crystal & space group & expt. & functional & bulk modulus [GPa] \\
\hline
LiCu2Mg2Be2Al3S10 & P21 & - & r²SCAN & 74 \\
Er$_{2}$OsPt & Fm-3m & - & r²SCAN & 142 \\
Ag8CdAl6TcF32 & P-1 & - & r²SCAN & 52 \\
Li4Pd2SnGe & R3m & - & r2SCAN+rVV10 & 79 \\
In$_{25}$Se$_{24}$ & C2/m & - & r2SCAN+rVV10 & 20 \\
MgCd2ZnSe4 & I-4 & - & r²SCAN & 54 \\
K$_{3}$ScBr$_{6}$ & C2/c & - & r2SCAN+rVV10 & 18 \\
FeZr6Br12 & R-3 & - & r2SCAN+rVV10 & 30 \\
wurtzite BAs & P6$_{3}$mc & BAs (zinc blende, F-43m): bulk modulus 148 GPa & r²SCAN & 141 \\
Ca$_{2}$Co$_{3}$O$_{8}$ & R-3m & - & r2SCAN+U & 145 \\
YBe$_{2}$ & P6/mmm & - & r²SCAN & 77 \\
hexagonal Y$_{2}$O$_{2}$S & P-3m1 & - & r2SCAN+rVV10 & 130 \\